DFT results

When ZrHf3O8 (Cmmm) (under +5.4% shear between [001] and [100]) is calculated with PBE0@PBE, the calculated smallest direct gap is 6.309 eV.

We ran PW91 on AlGaB2N4 (Amm2) (-2% uniaxial strain parallel to [001]) and found that its calculated smallest direct gap is 3.181 eV.

We ran DFT-PBEsol on CdHgTe2 (P3m1) (at 2 GPa) (remark: doubtful: the gap is so narrow that the bands may be crossed or inverted) and found that its calculated smallest direct gap is 0.038 eV.

We ran PBE+D3(BJ) on BaAg2S2 (P-3m1) (under biaxial strain of +3% in the (10-10) plane, other dimensions fixed) and found that its calculated smallest direct gap is 0.782 eV.

When AlBNP (P-6m2) (-2% biaxial strain in the (0001) plane) is calculated with LAK, the calculated smallest direct gap is 0.638 eV.

We ran WC on 15R-SiC (R3m) (-0.5% uniaxial strain parallel to [0001]) and found that its calculated smallest direct gap is 3.188 eV. When unstrained SiC (3C, F-43m) is measured, the smallest direct gap is 6.0 eV (298 K).

We ran HSE06@PBE on Mg3AsH3 (Pm-3m) and found that its calculated smallest direct gap is 3.150 eV.

When GeSi5 (C2/m) (-1.5% uniaxial strain parallel to [010]) is calculated with DFT-r2SCAN, the calculated smallest direct gap is 0.638 eV.

When BeZnSe2 (P3m1) (under +1.5% shear between [1-100] and [0001]) is calculated with HSE06@PBE, the calculated smallest direct gap is 3.342 eV.

When Ba2ScTaO6 (P4/mmm) is calculated with GW (G0W0 from PBEsol), the calculated smallest direct gap is 2.780 eV. As measured, Ba2ScTaO6 (Fm-3m) has a band gap of 4.66 eV (powder, diffuse reflectance).

When defect chalcopyrite CdGa2Se4 (I-4) (under biaxial strain of -3% in the (001) plane, other dimensions fixed) is calculated with DFT-PBEsol, the calculated smallest direct gap is 1.367 eV. Experiment gives unstrained CdGa2Se4 (I-4) a smallest direct gap of 2.43 eV (direct, optical absorption).

We ran HSE06@PBE on Ga2AlN3 (P3m1) ((0001) in-plane biaxial strain of -0.5%) and found that its calculated smallest direct gap is 3.718 eV. When Ga2AlN3 (alloy, P63mc) is measured, the band gap is 4.09 eV (film, photoluminescence peak).

We ran DFT-PBE on In2GaAlP2As2 (Pm) ((010) in-plane biaxial strain of +2.4%) (remark: doubtful: the gap is so narrow that the bands may be crossed or inverted) and found that its calculated smallest direct gap is 0.091 eV.

We ran DFT-r2SCAN on SrAl2ZrO6 (R32) and found that its calculated smallest direct gap is 3.957 eV.

We ran PBEsol0 on SnSiO4 (P2) and found that its calculated smallest direct gap is 5.155 eV.

When wurtzite AlN (at p = 3 GPa) is calculated with HSE06+SOC, the calculated smallest direct gap is 5.518 eV. In the lab, AlN (P63mc) at ambient pressure shows a band gap of 6.02 eV (298 K, direct).

We ran DFT-PBEsol on MgSiP2 (Pna21) and found that its calculated smallest direct gap is 1.800 eV. Measurements on MgSiP2 (chalcopyrite, I-42d) find a band gap of 2.34 eV (UV-vis-NIR transmittance).

When LiScS2 (R-3m) ((0001) in-plane biaxial strain of -3%) is calculated with DFT-HSE06, the calculated smallest direct gap is 3.565 eV.

We ran LDA (VWN) on Sn3SiS8 (P-3m1) and found that its calculated smallest direct gap is 1.230 eV.

We ran DFT-PBEsol on wurtzite GaN (P63mc) (-1.2% biaxial strain in the (11-20) plane) and found that its calculated smallest direct gap is 1.976 eV. Measurements on unstrained GaN (wurtzite, P63mc) find a band gap of 3.3 eV.

When SbBr3 (C2/m) (-2.4% uniaxial strain parallel to [100]) is calculated with GW (G0W0 from PBEsol), the calculated smallest direct gap is 3.194 eV.

When Cu2InAlO4 (P-3m1) is calculated with GW (G0W0 from PBE), the calculated smallest direct gap is 2.602 eV.

We ran DFT-PBE on YScInN3 (Imm2) ((001) in-plane biaxial strain of -2.4%) and found that its calculated smallest direct gap is 1.224 eV.

When K2TlAlBr6 (Fm-3m) is calculated with DFT-PBE, the calculated smallest direct gap is 3.077 eV.